First-principles data

- Ga3AlP2Sb2 in P3m1, no. 156: DFT (LDA) mean atomic volume 23.7 Å³/atom
- Ti3S2Se4 in P-3m1, no. 164: DFT (LDA) E_f -1.32 eV atom⁻¹
- ordered Sr0.5Ca0.5O in I41/amd, no. 141: DFT-PBEsol elastic constant C33 210.5 GPa, elastic constant C44 62.94 GPa, Hill-averaged Poisson ratio 0.232, longitudinal sound velocity v_l (polycrystalline) 6.675 km/s, transverse elastic wave velocity in the polycrystal 3.942 km/s, Debye characteristic temperature from elastic data 523.7 K
- TaAu2 in I4/mmm, no. 139, constrained to the HfAu2 lattice: optB88-vdW electronic density of states near the Fermi level (within about 0.2 eV) 0.908 states/eV per atom, average band velocity magnitude at E_F 3.387 10⁵ m/s
- ZrPd3 in Pm-3m, no. 221: DFT-PBEsol electronic density of states near the Fermi level (within about 0.2 eV) 0.396 states/eV per atom, average band velocity magnitude at E_F 2.612 10⁵ m/s
- Sc3AlO in Pm-3m, no. 221: DFT-PBEsol mean atomic volume 16.3 Å³/atom
- B5N4As in I-4m2, no. 119: GFN1-xTB (tight binding) lowest Γ-point phonon frequency excluding acoustic modes (imaginary reported as negative) 194.5 cm^-1
- PdNiF6 in R-3, no. 148: LDA+U+SOC magnetic moment per atom 0.25 Bohr magnetons per atom [measured: saturation moment per atom 0.177 μB (LiSbF6 type, 4.2 K, magnetization vs 1/H)]
- AlB2-type lutetium diboride: TM mean atomic volume 10.8 Å³/atom [measured: volume 11.26 Å³/atom (diffraction)]
- MgPtSi in F-43m, no. 216: hybrid DFT (HSE06) mean atomic volume 17.4 Å³/atom
- CuAl in P6/mmm, no. 191: optB86b-vdW electronic density of states near the Fermi level (within about 0.2 eV) 0.291 states/eV per atom
- ordered Ge0.9Si0.1 in R3m, no. 160: PET-OMat-S (machine-learned potential) elastic constant C44 39.64 GPa, Hill-averaged Poisson ratio 0.195, Vickers hardness H_V from an empirical formula 6.680 GPa, longitudinal sound velocity v_l (polycrystalline) 4.927 km/s, transverse elastic wave velocity in the polycrystal 3.033 km/s, Debye characteristic temperature from elastic data 347.6 K
- LaYAg2Te4 in P21, no. 4: MACE-MPA-0+D3(BJ) (machine-learned potential) E_f -0.94 eV atom⁻¹
- W2Co3Cu in R-3m, no. 166: DFT-PBEsol transverse elastic wave velocity in the polycrystal 3.162 km/s, Debye characteristic temperature from elastic data 460.9 K
- W2VSi2Ge in Cmmm, on the lattice of Ti2VSi2Ge: HSE03 theoretical energy band gap 0.00 eV
- SrCa2O3 in P-3m1, at 12 GPa: DFT (LDA) lowest Γ-point phonon frequency excluding acoustic modes (imaginary reported as negative) 143.9 cm^-1, orientationally averaged electronic relative permittivity ε_r,∞ 3.978, long-wavelength index of refraction (isotropic average) 1.994, extraordinary minus ordinary refractive index 0.003
- scheelite-type LuVO4 in I41/a: DFT (r2SCAN) (remark: without LO-TO splitting) highest phonon wavenumber at q = 0 (without LO–TO splitting) 843 cm^-1 [measured: highest zone-centre phonon 830 cm⁻¹ (Raman)]
- Y3CuPbS7 in P63, no. 173: DFT-PBEsol incompressibility 62 GPa
- In6P4SbAs in Cm: GFN1-xTB (tight binding) lowest Γ-point phonon frequency excluding acoustic modes (imaginary reported as negative) -27.83 cm^-1
- ordered BaSn0.5Ge0.5 in Amm2, no. 38, under biaxial strain of +2.25% in the (001) plane: DFT-PBEsol mean atomic volume 35.9 Å³/atom
- Al3GaP2Sb2 in C2: DFT-PBEsol E_f -0.30 eV atom⁻¹
- WTi2Ru5 in Fmm2, on the lattice of WMo2Ru5: DFT (r2SCAN) mean nearest-neighbour distance 2.581 Å, ⟨d_NN⟩ (Ti site, 12-fold coordination) 2.741 Å
- Ga4Ge2TeSe in I-4, no. 82: DFT (r2SCAN) E_f -0.29 eV atom⁻¹
- hexagonal diamond elemental silicon, under biaxial strain of -1.5% in the (10-10) plane: hybrid DFT (HSE06) theoretical energy band gap 0.71 eV [measured: unstrained Si (4-layer polytype, P63/mmc): band gap 1.2 eV (optical transmission)]
- Zn2SnGeP4 in I-4: vdW-DF3-opt1 theoretical energy band gap 0.93 eV
- Mg2Al2S3Te2 in P-3m1, -2.4% biaxial strain in the (0001) plane, other dimensions held: rVV10 E_strained − E_unstrained 10.77 meV/atom, ⟨σ_∥⟩ (tension positive) -3.075 GPa
- AgCu2AsSe4 in Pmn21, no. 31: DFT-PBEsol (remark: without LO-TO splitting) highest phonon wavenumber at q = 0 (without LO–TO splitting) 242 cm^-1
- MgHg2Zn3S6 in P3m1, no. 156, external pressure of 1.5 GPa: hybrid DFT (HSE06) theoretical energy band gap 1.90 eV
- La5YAu4Ga2 in I4mm, no. 107: HSEsol mean atomic volume 25.5 Å³/atom
- LaSi2Sb in P4/mmm: PET-OMat-S (machine-learned potential) mean atomic volume 22.7 Å³/atom
- Sr4Ir2Pt2CN3 in Fmmm, no. 69: DFT-PBEsol electronic density of states near the Fermi level (within about 0.4 eV) 0.301 states/eV per atom, Hill shear modulus 53.21 GPa, polycrystalline Young's modulus (Hill) 137.8 GPa, maximum phonon frequency at Γ (simulation cell) 977.7 cm^-1, Hill-averaged Poisson ratio 0.295, longitudinal sound velocity v_l (polycrystalline) 4.552 km/s
- InGaSSe in C2/m: rVV10 m_e* 0.25 m0